GGA-PBE run on MoAlB MAB phase in Cmcm finished: calculated band gap Eg = 0.00 eV; vs expt.: band gap = 0 eV (a metal, no gap)